Computed values

Crystal; Space group; System; experiment; Functional; Result
Gd2EuO3; Imm2; +1.5% uniaxial strain along [100]; -; MACE-MPA-0 (machine-learned potential); volume 20.0 Å³ per atom
Ge7Si3; R3m; +3% biaxial strain in the (0001) plane; -; Tersoff (force field); "energy relative to the unstrained cell 22.60 meV/atom; mean in-plane stress, positive in tension 5.251 GPa"
BiTe; P-3m1; -0.8% biaxial strain in the (0001) plane; -; PBE+D3(BJ); "energy relative to the unstrained cell 0.792 meV/atom; mean in-plane stress, positive in tension -0.505 GPa"
CaCu5-type GdCo5; -; -; volume = 14.12 Å³/atom (diffraction); DFT-PBE; volume 13.9 Å³ per atom
NaTiSSe; Pmm2; +3% biaxial strain in the (001) plane; -; RPBE; net magnetic moment 0.25 μB per atom
In2PAs; P3m1; -; -; DFT-PBE; bulk modulus 53 GPa
HfMoN2; P-6; -; -; DFT-PBE; volume 11.6 Å³ per atom
GaTaO4; C2; -; -; DFT (LDA); formation energy -2.61 eV per atom